compound  symmetry  case  theory  result  experiment
Ti2Hf3Se9Te  P3m1  under 3 GPa  rev-vdW-DF2  lattice constant a 3.620 Å; lattice constant c 29.61 Å; density 7.261 g/cm³; mean distance to the nearest neighbour 2.619 Å; shortest distance from Ti to its first shell of neighbours 2.527 Å; longest distance from Ti to its first shell of neighbours 2.771 Å  -
Ge8SiC7  P3m1  under 0.5 GPa  r²SCAN+rVV10  lattice constant a 2.916 Å; lattice constant c 29.35 Å; density 5.324 g/cm³; mean distance to the nearest neighbour 1.890 Å; shortest distance from Si to its first shell of neighbours 1.831 Å; longest distance from Si to its first shell of neighbours 1.831 Å  -
C5H6IN3O2  P212121  -  r²SCAN+D3(BJ)  lattice constant a 6.717 Å; lattice constant b 8.968 Å; lattice constant c 13.62 Å; density 2.163 g/cm³; mean distance to the nearest neighbour 1.202 Å; shortest distance from O to its first shell of neighbours 1.228 Å  a = 6.702, b = 9.243, c = 13.476 Å (173 K, diffraction, on the paper's own axes)
TlH2N  P21/m  -  r²SCAN+rVV10  lattice constant a 5.555 Å; lattice constant b 3.493 Å; lattice constant c 5.619 Å; density 6.920 g/cm³; mean distance to the nearest neighbour 1.380 Å; β of the conventional cell 104.0 °  -
Cu9Ag2AlNi3  Cm  -  PBEsol  lattice constant a 4.470 Å; lattice constant b 7.753 Å; lattice constant c 10.55 Å; density 9.092 g/cm³; mean distance to the nearest neighbour 2.496 Å; β of the conventional cell 97.98 °  -
GeSb4S7  P-3m1  (0001) biaxial strain, ε = +0.75%  r²SCAN+rVV10  lattice constant a 3.904 Å; lattice constant c 21.51 Å; density 4.586 g/cm³; mean distance to the nearest neighbour 2.695 Å; shortest distance from S to its first shell of neighbours 2.661 Å; longest distance from S to its first shell of neighbours 2.894 Å  -
C22H16N2  P21/c  -  HSE06+D3  lattice constant a 8.992 Å; lattice constant c 11.92 Å; density 1.255 g/cm³; mean distance to the nearest neighbour 1.149 Å; β of the conventional cell 93.09 °; shortest distance from N to its first shell of neighbours 1.323 Å  a = 9.059, b = 7.515, c = 12.102 Å (single crystal, 120 K, single-crystal X-ray diffraction, on the paper's own axes)
AgNi8CuSn2  P3m1  -  r2SCAN  lattice constant a 4.139 Å; lattice constant c 10.16 Å; density 9.678 g/cm³; mean distance to the nearest neighbour 2.503 Å  -
C11H20N2O3  P1  -  rVV10  lattice constant a 5.895 Å; lattice constant b 6.948 Å; lattice constant c 7.646 Å; density 1.288 g/cm³; mean distance to the nearest neighbour 1.136 Å  a = 6.006, b = 6.878, c = 7.972 Å (single crystal, 298 K, single-crystal X-ray diffraction, on the paper's own axes)
C3BrN  P21/m  under 3 GPa  HSE06+D3  lattice constant a 4.885 Å; lattice constant b 5.767 Å; lattice constant c 5.849 Å; density 2.652 g/cm³; mean distance to the nearest neighbour 1.297 Å; mean distance from the Br site to its first shell of neighbours 1.756 Å  -
In2LiAgTe4  C2  -  PBEsol  lattice constant a 9.075 Å; lattice constant b 12.63 Å; lattice constant c 6.418 Å; density 5.454 g/cm³; mean distance to the nearest neighbour 2.745 Å  -
Zn2GeSiAs4  I-42m  -  r2SCAN  lattice constant a 5.566 Å; lattice constant c 11.36 Å; density 5.014 g/cm³; mean distance to the nearest neighbour 2.408 Å  -
GaInSc2O6  R3  under uniaxial strain of -0.75% in the [11-20] direction  r2SCAN  lattice constant a 5.304 Å; lattice constant c 14.23 Å; density 5.351 g/cm³; mean distance to the nearest neighbour 2.024 Å; shortest distance from Sc to its first shell of neighbours 2.049 Å; longest distance from Sc to its first shell of neighbours 2.200 Å  -
Pt2Nb3Hf3  Pmm2  under uniaxial strain of -1.5% in the [010] direction  r2SCAN  lattice constant a 5.232 Å; lattice constant b 5.251 Å; lattice constant c 5.278 Å; density 13.79 g/cm³; mean distance to the nearest neighbour 2.690 Å; shortest distance from Nb to its first shell of neighbours 2.610 Å  -
In7P5As2  I-4m2  -  r2SCAN  lattice constant a 4.218 Å; lattice constant c 41.69 Å; density 4.962 g/cm³; mean distance to the nearest neighbour 2.574 Å; shortest distance from P to its first shell of neighbours 2.565 Å; longest distance from P to its first shell of neighbours 2.567 Å  -
TiTaSi4  P2/c  (100) biaxial strain, ε = +0.75%  r2SCAN  lattice constant a 4.785 Å; lattice constant b 8.354 Å; lattice constant c 4.954 Å; density 6.577 g/cm³; mean distance to the nearest neighbour 2.541 Å; shortest distance from Ta to its first shell of neighbours 2.588 Å  -